SrAg₂Au₄ (I4/mmm) by r2SCAN+rVV10 → atomic volume 20 A^3/atom
ScAl3O6 (Pna21) by r2SCAN meta-GGA → atomic volume 10 A^3/atom
Ta₆B₄C₅ (C2/m) by DFT (PBEsol) → atomic volume 10 A^3/atom
TiCr₂ (I4/mmm) by r2SCAN meta-GGA → atomic volume 14 A^3/atom; vs experiment: TiCr2 (P63/mmc): volume = 14.05 Å³/atom (diffraction)
Nb7V8AsO32 (P1) by r2SCAN+U → atomic volume 11 A^3/atom
Rb₂MgMn₂ZnAs₄ (C222) by r2SCAN meta-GGA → atomic volume 26 A^3/atom
CaPdTe (F4̄3m) by r2SCAN+rVV10 → atomic volume 24 A^3/atom
TiFe₅Al₂ (P4/mmm) by r2SCAN meta-GGA → atomic volume 13 A^3/atom
Mg19Sb13 (P2/m) by r2SCAN+rVV10 → atomic volume 34 A^3/atom
Hf₆Sn₂C₅ (R3̄m) by r2SCAN+rVV10 → atomic volume 15 A^3/atom
Pd₂PtAl₆ (P3m1) by r2SCAN meta-GGA → atomic volume 17 A^3/atom
Ti₇AgGa₂ (P4/mmm) by DFT (PBEsol) → atomic volume 16 A^3/atom
Li3VO4 (I-42m) by r2SCAN+U → atomic volume 10 A^3/atom; vs experiment: Li3VO4 (Pmn21): volume = 10.65 Å³/atom (diffraction)
CdAl₃SnAs₅ (P2₁) by r2SCAN+rVV10 → atomic volume 25 A^3/atom
o'-P₂O₅ (Pnma) by r2SCAN meta-GGA → atomic volume 12 A^3/atom; vs experiment: volume = 11.69 Å³/atom (diffraction)
GaHf2NTe2 (P-3m1) by r2SCAN meta-GGA → atomic volume 22 A^3/atom